Calculated properties

anatase TiO2 (space group I41/amd), -2.4% biaxial strain in the (001) plane by DFT (PBE) -> volume 11.6 Å^3/atom; vs expt.: unstrained TiO2 (I41/amd): volume 12.01 Å³/atom (diffraction)
rhombohedral SrAl$_2$ZrO$_6$ (space group R32) by DFT (PBEsol) -> volume 10.2 Å^3/atom
Pb3Hg2S5 (space group C2/m) by vdW-DF-cx -> volume 24.0 Å^3/atom
monoclinic FeNi$_2$ZnAl$_2$ (space group Pm), +2% strain applied along the [001] axis by PET-OMat-S (machine-learned potential) -> volume 12.0 Å^3/atom
trigonal Li$_2$CuCl$_3$ (space group P-3m1), P = 3 GPa by PW91 -> volume 15.9 Å^3/atom
rhombohedral ordered Ga$_{0.6}$Al$_{0.4}$As (space group R3m) by PBEsol+D3 -> volume 22.9 Å^3/atom
tetragonal K$_2$Si$_2$O$_5$ (potassium disilicate) (space group I4$_1$/a), +2% biaxial strain parallel to (110) by DFT (PBEsol) -> volume 16.6 Å^3/atom; vs expt.: unstrained K2Si2O5 (Cc): volume 15.15 Å³/atom (150 K, diffraction)
Ga2SiO5 (space group Pnma) by DFT (PBE) -> volume 11.7 Å^3/atom
rhombohedral BiScO$_3$ (bismuth scandate) (space group R3m) by DFT (PBE) -> volume 15.1 Å^3/atom; vs expt.: BiScO3 (C2): volume 13.73 Å³/atom (diffraction)
rhombohedral CuBiCl$_4$ (space group R-3m) by PET-MAD-S 1.6 (machine-learned potential) -> volume 24.0 Å^3/atom
wurtzite gallium(III) arsenide, P = 2 GPa by bond-order (force field) -> volume 22.1 Å^3/atom; vs expt.: GaAs (F-43m) at ambient pressure: volume 22.59 Å³/atom (diffraction)
trigonal Re2SSe2Te (space group P3m1) by PBE+D3(BJ) -> volume 19.6 Å^3/atom
orthorhombic ordered Ge$_{0.25}$Si$_{0.75}$O$_2$ (space group Immm), +2.25% biaxial strain parallel to (001) by DFT (PBE) -> volume 8.8 Å^3/atom
orthorhombic ordered Cd$_{0.25}$Zn$_{0.75}$Se (space group Amm2) by PW91 -> volume 26.2 Å^3/atom
TaNb3C3 (space group R3m), +1% biaxial strain in the (0001) plane by DFT (r2SCAN) -> volume 12.6 Å^3/atom
hexagonal Ti$_3$V$_2$Si$_3$ (space group P6$_3$/mcm), +3% biaxial strain parallel to (10-10) by CHGNet 0.3.0 (machine-learned potential) -> volume 14.9 Å^3/atom
orthorhombic Pb$_2$HfSnO$_6$ (space group Pmm2) by MACE-MPA-0 (machine-learned potential) -> volume 14.4 Å^3/atom
monoclinic ordered Hf$_{0.25}$Zr$_{0.5}$Ti$_{0.25}$Si (space group Pm), +1% strain applied along the [001] axis by PET-OMat-S (machine-learned potential) -> volume 17.0 Å^3/atom
Pd4SiGe3 (space group Pm) by PET-MAD-S 1.6 (machine-learned potential) -> volume 15.9 Å^3/atom
trigonal ordered W$_{0.5}$Mo$_{0.5}$N (space group P3m1), +1% biaxial strain parallel to (0001) by PET-OMat-S (machine-learned potential) -> volume 10.3 Å^3/atom
IrPd2NiGe2 (space group P-4m2) by SevenNet-l3i5 (machine-learned potential) -> volume 15.0 Å^3/atom
tetragonal TiZr$_2$VN$_4$ (space group P4mm) by DFT (PBE) -> volume 10.9 Å^3/atom
tetragonal ZrPb$_3$ (space group I4/mmm) by DFT (PBE) -> volume 27.3 Å^3/atom
rock-salt vanadium monocarbide by DFT (PBEsol) -> volume 8.8 Å^3/atom; vs expt.: volume 9.14 Å³/atom (diffraction)